Computed values

Crystal, Space group, System, Method, Remark, Result, measured
C20H16Br4FeS8Se8, P-1, -1.6% biaxial strain in the (010) plane, HSE06+D3(BJ), -, largest on-site spin moment 3.998 μB, -
BaCuZn2, "R3m, no. 160", -, DFT (LDA), doubtful: it includes the strain energy of another functional's geometry, structural energy difference relative to the Cmcm form 10.98 meV atom⁻¹, -
AgCuBi2O2S2, "P-4m2, no. 115", -, MACE-MPA-0+D3(BJ) (machine-learned potential), -, wavenumber of the lowest-lying optical phonon at the Brillouin zone centre (negative if imaginary) -54.30 1/cm, -
2H-tungsten(IV) sulfide, -, applied [11-20]–[1-100] shear of +1.2%, r2SCAN+D3(BJ), -, calculated smallest direct gap 1.900 eV, "unstrained WS2 (P63/mmc): smallest direct gap 1.98 eV (300 K, A exciton transition energy, exciton binding not added)"
Ca4AgPd3Zn2, "C2, no. 5", -, DFT-PBEsol, -, mean atomic volume 21.2 A^3/atom, -
C32H22O2, P21/c, -, HSE06+D3, -, calculated smallest direct gap 2.343 eV; directionally averaged hole effective mass (harmonic mean) 0.892 m_0, -
NpO2F2, R-3m, +3% uniaxial strain along [11-20], rVV10, without LO-TO splitting, highest-frequency Γ mode without LO–TO splitting 915 1/cm, -
LuCrB4, "Cmmm, no. 65", -, PET-OMat-S (machine-learned potential), without LO-TO splitting, highest-frequency Γ mode without LO–TO splitting 954 1/cm, -
Zn4S2SeTe, I-42m, -, PET-MAD-S 1.6 (machine-learned potential), -, C44 40.84 GPa; Hill-averaged Poisson ratio 0.292; longitudinal acoustic velocity (polycrystalline average) 4.569 km s⁻¹; S-wave velocity of the polycrystalline material 2.475 km s⁻¹; θD from the mean sound velocity 291.4 K, -
FeAl, Pnma, -, rev-vdW-DF2, -, N(E) within ~0.4 eV of EF 0.808 states/eV per atom; spin polarization near EF -42.06 %; largest on-site spin moment 1.840 μB, FeAl (Pm-3m): ordered moment 0 μB (for Fe)
NbRu3, "I4/mmm, no. 139", "uniaxial ε_[001] = -3.6%, ε⊥ = 0", DFT-HSE06, -, calculated electronic band gap 0.00 eV, "unstrained NbRu3 (phase not stated): band gap 0 eV (a metal, no gap)"
Pt3Pd4, "R3, no. 146", -, EAM (force field), -, mean atomic volume 14.7 A^3/atom, -
ZrSn2S4Se2, C2/m, -1.5% biaxial strain in the (001) plane, r2SCAN0, -, calculated smallest direct gap 2.273 eV, -
Ga2Sc2Se3Te3, "P2/m, no. 10", -, rVV10, -, bulk elastic modulus 33 GPa, -
PbCO3 (lead(II) carbonate), "Pmmn, no. 59", -, DFT-r2SCAN, -, formation energy per atom -1.44 eV atom⁻¹, "PbCO3 (orthorhombic, Pnma): formation enthalpy -699.1 kJ/mol (298 K)"
Al3GaSe6, "Cm, no. 8", +1.5% equibiaxial strain in (001), GLLB-SC, -, calculated smallest direct gap 3.451 eV, -